Simulation summary

crystal & symmetry & system & expt. & functional & remark & V/N [Å³/atom] \\
\hline
SbAsO$_{4}$ & I4$_{1}$/a & - & SbAsO4 (P21/m): volume = 14.65 Å³/atom (diffraction) & r²SCAN+rVV10 & - & 12 \\
LaMn2Ga2 & I4/mmm & - & - & DFT-PBEsol & not the ground state & 18 \\
TaMoSi & P-62m & - & - & AM05 & - & 15 \\
CsLiGeF6 & P312 & -3% biaxial strain in the (0001) plane & - & BEEF-vdW & - & 17 \\
Li4NF & R-3m & - & - & LAK & - & 10 \\
ordered CaCuAs$_{0.5}$Sb$_{0.5}$ & P-6m2 & -1.2% biaxial strain in the (10-10) plane & - & MACE-MPA-0 (machine-learned potential) & - & 22 \\
HfCoGe2 & P4/nmm & - & - & DFT-r2SCAN & - & 16 \\
Sr$_{3}$NiO$_{4}$ & R-3c & - & - & SOGGA & - & 15 \\